optB86b-vdW predicts that BaIrPtO6 (space group P312) (remark: doubtful: it includes the strain energy of another functional's geometry) has a formation energy of -1.32 eV per atom.

MACE-MPA-0+D3(BJ) (machine-learned potential) gives the Zn(Ga) defect (site 1 of 2) in Al3Ga2InSb6 (space group Pm, No. 6) (1 out of 8) a substitution energy of 0.30 eV.

DFT (r2SCAN) predicts that Pt3VLa2Si4 (space group P-4m2, No. 115) has a density of states within about 0.4 eV of the Fermi level of 0.467 states/eV per atom, a spin polarisation near the Fermi level of 6.94 % and a largest spin moment on one atom of 2.067 μB.

hybrid DFT (HSE06) predicts that CuSiF6 (space group P-1, No. 2) has a magnetic moment of 0.12 μB per atom.

PBEsol+D3(BJ) predicts that ordered Mg0.5Zn0.5O (space group P-6m2, No. 187) has a calculated band gap of 1.22 eV. As measured, Mg0.5Zn0.5O (alloy, P63mc) has a band gap of 4.5 eV (film).

DFT (LDA) predicts that ordered KTe0.5S1.5 (space group P2_1/c, No. 14) (remark: doubtful: it includes the strain energy of another functional's geometry) has a formation energy of -0.81 eV per atom.

mBJ gives the Bi(Ti) defect in LiNbO3-type TiMgO3 (1 out of 8) a net spin moment of the cell of 1 μB and a largest spin moment on one atom of 0.167 μB.

DFT (PBEsol) gives ordered Li2Te0.75S0.25 (space group Pm-3m, No. 221) a volume of 20.4 Å³ per atom.

PET-OMat-S (machine-learned potential) predicts that the (010) surface of NbP2 (space group C2/m) (9.7 Å film) has a surface energy of 1.63 J/m².

r2SCAN-L gives a neutral Ti-on-Hf antisite in HfTiS2Se2 (space group C2/m) (36-atom cell, from the pure elements) (remark: doubtful: it includes the strain energy of another functional's geometry) a formation energy of 0.82 eV.

DFT (PBEsol) predicts that the Ag(Ti) defect in tetragonal TiPbO3 (space group P4mm, No. 99) (1 out of 8) (remark: doubtful: the moment doesn't fit the electron count, so bands are partly filled on this k-mesh) has a net spin moment of the cell of 0.852 μB and a largest spin moment on one atom of 0.329 μB.

PET-MAD-S 1.6 (machine-learned potential) predicts that GaAlAu2Ge2Se8 (space group C2, No. 5) has a shear modulus (Hill average) of 20.34 GPa, a Young's modulus (Hill average) of 52.13 GPa, a highest zone-centre vibration of the computed cell of 363.8 cm⁻¹, an energy of mixing from AuGaGeSe4 and AuAlGeSe4 in the I-4 structure of 0.115 meV/atom, a Poisson's ratio (Hill average) of 0.282 and a longitudinal speed of sound in a polycrystal of 3.328 km/s.

vdW-DF3-opt1 gives AuPdCa2 (space group Cmmm, No. 65) a volume of 21.8 Å³ per atom.

DFT (r2SCAN) gives GaAlIn2Se6 (space group P1, No. 1) a calculated band gap of 1.49 eV.

SOGGA predicts that a neutral S vacancy (site 6 of 6) in CdHg3Zn2S6 (space group P3m1) (36-atom cell, from the pure elements) (remark: doubtful: it includes the strain energy of another functional's geometry) has a formation energy of 2.24 eV.

hybrid DFT (HSE06) gives the (110) surface plane of La5Ca (space group P4/mmm, No. 123) (5.1 Å thick) a calculated band gap of 0.00 eV.